Calculated properties

According to r2SCAN, Cu$_2$ZnIn$_2$Se$_4$S [#8] (remark: doubtful: the gap is so narrow that the bands may be inverted) has a hole eff. mass (directional harmonic avg.) of 0.164 mₑ.
According to PET-MAD-S 1.6 (machine-learned potential), SrPbF6 [Fm-3m] has a Voigt–Reuss–Hill shear modulus of 15.73 GPa, a Hill-averaged Young's modulus of 42.61 GPa, an elastic tensor component C$_{11}$ of 127.7 GPa, an elastic tensor component C$_{12}$ of 9.46 GPa, an elastic tensor component C$_{44}$ of 3.54 GPa and a Poisson's ratio (Voigt–Reuss–Hill average) of 0.355.
At the PBEsol level, ordered Sn$_{0.5}$Ge$_{0.5}$ [#53] (+2% [010] uniaxial strain) shows a cell volume per atom of 28.7 Å3/atom.
When unstrained ZnSe (P63mc) is measured, the volume is 22.39 Å³/atom (diffraction). At the Stillinger-Weber (force field) level, wurtzite ZnSe [#186] (+1% [1$\bar{1}$00] uniaxial strain) shows a cell volume per atom of 22.9 Å3/atom.
According to r2SCAN, Ti$_3$Co$_2$Cu [#164] has a cell volume per atom of 13.7 Å3/atom.
At the PBEsol level, CaMgC$_4$ [#65] shows a calculated bandgap energy of 1.69 eV.
According to HSE06+BSE, Lu$_4$O$_4$HF$_3$ [#6] (remark: doubtful) has a binding energy of the first direct exciton of 0.951 eV, an excitation energy of the lowest-lying bright excitonic state of 5.255 eV and an index of refraction at 589 nm (excitons included) of 1.984.
Measurements on unstrained Sb (amorphous) find a band gap of 0.1 eV. According to PBEsol, rhombohedral Sb [#166] ((10$\bar{1}$0) in-plane biaxial strain of +3%) has a calculated bandgap energy of 0.00 eV.
At the LDA level, CdHe2HfF6 [Fm-3m] (on the lattice of CdHe2TiF6) (remark: without LO-TO splitting) shows a top zone-centre optical mode of 796 cm^-1.
At the r2SCAN level, CsRbLi$_2$Br$_2$Cl$_2$ [#38] shows an E$_{form}$ of -2.05 eV/atom.
According to r2SCAN+rVV10, Ti$_5$Ni$_3$ [#123] has an E$_{form}$ of -0.29 eV/atom.
According to PBEsol, Ti$_3$C$_2$N [#164] has a cell volume per atom of 9.7 Å3/atom.
At the r2SCAN+D3(BJ) level, SnBrI$_3$ [#4] (P = 4 GPa) (remark: doubtful) shows a cell volume per atom of 34.6 Å3/atom.
According to HSE06, AlPO$_4$ [#4] ((001) in-plane biaxial strain of -1.2%) has a wavenumber of the lowest-lying optical phonon at the Brillouin zone centre (negative if imaginary) of 45.14 cm^-1.
As measured, PtGe2 (Pnnm) has a volume of 17.39 Å³/atom (diffraction). At the r2SCAN+rVV10 level, PtGe2 [Fm-3m] shows a cell volume per atom of 18.0 Å3/atom.
According to PBEsol, VSiSb [#129] has a calculated bandgap energy of 0.00 eV.
According to r2SCAN, GeSn$_2$SiO$_8$ [#35] (lattice parameters set to HfSn$_2$SiO$_8$ values) has a mean nearest-neighbor separation of 1.912 angstrom and a mean bond length between the Ge site and its 6 nearest neighbours of 1.962 angstrom.
At the OFR2 level, Be3ZnTe4 [P-43m] shows a cell volume per atom of 23.7 Å3/atom.
At the r2SCAN level, NiAl$_4$Si [#123] (lattice parameters set to PtAl$_4$Si values) shows a calculated bandgap energy of 0.00 eV.
According to PBEsol, In$_2$Ga$_2$AsSb$_3$ [#25] has an E$_{form}$ of -0.11 eV/atom.
At the DSH level, KBO2 [I-42d] shows a calculated E$_g$^dir of 10.41 eV.
According to AM05, CdHf$_3$N$_4$ [#221] has an E$_{form}$ of -1.23 eV/atom.
At the HSE06 level, CdIn$_2$PbO$_6$ [#146] shows a calculated E$_g$^dir of 1.659 eV.
According to PBEsol, W$_2$TiCuAl$_8$ [#149] has an elastic tensor component C$_{33}$ of 237.1 GPa, an elastic tensor component C$_{44}$ of 76.64 GPa, a Poisson's ratio (Voigt–Reuss–Hill average) of 0.306, a v$_L$ (polycrystal) of 5.835 km s⁻¹, a transverse wave speed c$_T$ in a polycrystalline solid of 3.082 km s⁻¹ and a Debye temperature Θ$_D$ from the average sound velocity of 415.9 K.